{"formula": "Al₂InNAs₂", "case": "(112̄0) thin film, around 8 Å in thickness, indices relative to the ordered structure's axes", "xc": "PBEsol", "calculated minimum direct band gap [eV]": 0.918}
{"formula": "CaAuBiSe3", "sg": "P21/m", "case": "(010) surface, 6.0 Å film", "xc": "HSE06", "calculated minimum direct band gap [eV]": 2.709}
{"formula": "(100) ordered PbSe₀.₅Te₀.₅ surface", "sg": "Pmn2₁", "case": "slab thickness = 9.1 Å", "xc": "HISS", "calculated minimum direct band gap [eV]": 1.532, "observed": "bulk PbSe0.5Te0.5 (alloy, Fm-3m): band gap 0.3 eV (300 K, optical gap)"}
{"formula": "CeH₂P₂O₆", "sg": "P3̄m1", "case": "2D sheet, 1L nanosheet", "xc": "HISS", "calculated minimum direct band gap [eV]": 4.070}
{"formula": "Mg₅CaP₄", "sg": "P3̄m1", "xc": "HSE06", "calculated minimum direct band gap [eV]": 2.788}
{"formula": "(100) ordered HgS₀.₆Se₀.₄ surface", "sg": "C2", "case": "slab thickness = 18.9 Å", "xc": "PBEsol", "calculated minimum direct band gap [eV]": 0.331}
{"formula": "Cd5S3Te2", "sg": "R3m", "case": "(11-20) surface, 4.3 Å film", "xc": "HSE06", "calculated minimum direct band gap [eV]": 2.896}
{"formula": "(100) Zn₂SiF₈ surface", "sg": "C2/m", "case": "slab thickness = 8.7 Å", "xc": "HISS", "calculated minimum direct band gap [eV]": 7.673}
{"formula": "PdS", "sg": "P42/mmc", "case": "(101) surface, 12.1 Å film", "xc": "r2SCAN", "calculated minimum direct band gap [eV]": 0.281, "observed": "bulk PdS (P42/m): optical gap 1.6 eV (at an unstated temperature)"}
{"formula": "(112̄0) TiSiC₂ surface", "sg": "R3m", "case": "slab thickness = 6.3 Å", "xc": "r2SCAN", "remark": "doubtful: the cells may differ in a second way, such as a distortion that only some of them made, so their differences needn't come from the stated change", "calculated minimum direct band gap [eV]": 0.705}
{"formula": "ZnSe", "sg": "P42/mnm", "xc": "r2SCAN", "calculated minimum direct band gap [eV]": 2.008, "observed": "ZnSe (F-43m): band gap 2.6 eV (300 K)"}
{"formula": "Sn₂PbS₂Se", "sg": "Cmc2₁", "xc": "rev-vdW-DF2", "calculated minimum direct band gap [eV]": 0.823}
{"formula": "InAl3P3Sb", "sg": "R3m", "xc": "PBEsol", "calculated minimum direct band gap [eV]": 0.596}
{"formula": "(001) GaYF₆ surface", "sg": "Fm3̄m", "case": "slab thickness = 12.2 Å", "xc": "BLYP", "calculated minimum direct band gap [eV]": 5.057}
{"formula": "CsHgFCl2", "sg": "P21/m", "case": "(010) surface, 9.0 Å film", "xc": "HSE06", "remark": "doubtful: the cells may differ in a second way, such as a distortion that only some of them made, so their differences needn't come from the stated change", "calculated minimum direct band gap [eV]": 4.149}
{"formula": "CaGaI3", "sg": "C2/m", "case": "(110) surface, 19.4 Å film", "xc": "LDA", "calculated minimum direct band gap [eV]": 2.904}